Computed values

PBE predicts that Pb₂TiSnO₆ in Pmm2 has a me* of 0.58 m₀. PBEsol gives Nb₂W₂Mo₃ in R3m a cell parameter a of 3.017 Å, a unit cell dimension c of 43.78 Å, a theoretical density of 12.14 g cm⁻³, a mean nearest-neighbour (NN) spacing of 2.688 Å, a min. Nb–1NN distance of 2.723 Å and a maximum first-shell Nb–neighbour separation r_max of 3.017 Å. r2SCAN+rVV10 gives LiBi₈InTe₁₄ in P2/m (uniaxially strained by -4.5% along [010]) a calculated bandgap energy of 0.00 eV. PBEsol gives a 2D sheet of WSe₂ a lowest optical phonon frequency at Γ (imaginary shown as negative) of 160.3 cm^-1. r2SCAN+rVV10 predicts that SnMoSSe₃ in P3m1 (remark: doubtful: it includes the strain energy of another functional's geometry) has a formation enthalpy of -0.36 eV/atom. vdW-DF-cx gives Hf₂Ti₂VN₅ in I4/mmm a calculated bandgap energy of 0.00 eV. LDA predicts that NiAs-type NiS (remark: doubtful) has an average band velocity magnitude at EF of 3.584 10⁵ m/s. PBEsol predicts that a 2D sheet of SnSb₂S₂Te₂ (biaxial in-plane strain ε = -0.5%) has a ΔE vs. the undeformed cell of 0.384 meV per atom and a mean in-plane 2D stress (positive = tensile) of -0.548 N/m. PET-MAD-S 1.6 (machine-learned potential) predicts that Hf₂Ti₂CN₃ in R3̄m has a polycrystalline shear modulus in the Voigt-Reuss-Hill approximation of 165.0 GPa, a VRH Young's modulus of 402.7 GPa, an elastic modulus C11 of 452.9 GPa, an elastic modulus C12 of 134.0 GPa, an elastic modulus C13 of 140.4 GPa and an elastic modulus C33 of 425.0 GPa. PBE predicts that CuPt-ordered GaAlAs₂ ((0001)-plane biaxial strain: +1%) has a calculated Eg^dir of 0.497 eV. In experiments on unstrained SnCN2H5I3 (Amm2), the volume is 21.13 Å³/atom (340 K, diffraction). r2SCAN predicts that α-SnCN₂H₅I₃ in Amm2 (uniaxially strained by -1.5% along [010]) has a mean atomic volume of 21.6 A^3/atom. bond-order (force field) gives Cd₂SeTe in R3m an elastic modulus C44 of 18.49 GPa.